With DFT (PBEsol), we obtain for the Mg2YbSb2 (0001) surface in P-3m1, #164 (t_film = 14.8 Å) (remark: 4f levels left out) a calculated band gap of 1.01 eV. Calculations on Ga3In2As4Sb in R3m, #160 with DFT-LDA (remark: doubtful: it includes the strain energy of another functional's geometry) yield a ΔE_f of -0.22 eV/atom. Calculations on Mo2SeTe3 in P2_1/m, #11 with HSEsol yield a calculated minimum direct band gap of 1.349 eV. Calculations on the Ti2GeSi3 (100) surface in C2, #5 (t_film = 8.4 Å) with DFT (PBEsol) yield an electronic DOS in a window of about ±0.2 eV centered on the Fermi energy of 0.481 states/eV per atom. With MACE-MPA-0 (machine-learned potential), we obtain for YLaBe3As4 in P-6m2, #187 a ΔE_f of -0.57 eV/atom. With DFT (PBE), we obtain for the MoTaGe2Si2 (100) surface in C2/m, #12 (t_film = 8.1 Å) an electronic DOS in a window of about ±0.2 eV centered on the Fermi energy of 0.584 states/eV per atom. With DFT (PBE), we obtain for neutral interstitial Al (Al_{i}) in Al4P2AsSb in P1, #1 (32-atom host supercell) a calculated max. energy gap near E_F of 0.576 eV and a calculated E_gap (HOMO-LUMO) of 0.000 eV. With DFT (PBE), we obtain for VNb2Ta3N6 in P-6, #174 an electronic DOS in a window of about ±0.4 eV centered on the Fermi energy of 0.168 states/eV per atom and a mixing enthalpy with respect to P-6 TaNbN2 and P-6 TaVN2 of 9.471 meV/atom. Calculations on Si2CGe in P3m1, #156 with DFT (PBEsol) yield a volume per atom of 15.0 A^3/atom. Calculations on Al3TiO6 in R3, #146 with DFT (PBEsol) yield a net spin moment of 0.10 μ_B/atom. Calculations on Al4AsSb3 in Pmm2, #25 with mBJ yield a calculated band gap of 1.46 eV. Calculations on the neutral O interstitial (O_{i}) in hexagonal TiB2 (24-atom host supercell) with r2SCAN meta-GGA yield an electronic DOS in a window of about ±0.4 eV centered on the Fermi energy of 0.174 states/eV per atom. Measurements on InSe (layered, R3m) find an electron affinity of 4.45 eV (few layers). With DFT-LDA, we obtain for a sheet of epsilon-InSe in P-6m2 (2 layers) a conduction band minimum below the vacuum level of 4.71 eV. With DFT (PBE), we obtain for a Ga dopant on an Al site (GaAl) in Sn2AlCuO6 in R3, #146 (substituted fraction x = 1/4) a cell length a of 5.345 Å, a c of 13.91 Å, an average distance from the dopant site to its 6 nearest neighbors of 2.044 Å and a change in average atomic volume of 1.168 %. With DFT (PBEsol), we obtain for AgFe in P4/mmm, #123 a density ρ of 9.574 g/cc, a ⟨d_NN⟩ of 2.667 Å, an Ag–neighbour distance averaged over the 12 closest atoms of 2.720 Å and a Fe–neighbour distance averaged over the 12 closest atoms of 2.720 Å. With DFT (PBE), we obtain for a neutral Si monovacancy (VSi) (site 2 of 4) in SiGe in P3m1, #156 (32-atom host supercell) an average outward displacement of the defect's nearest neighbors of -0.126 Å and a largest displacement of a host atom of 0.361 Å.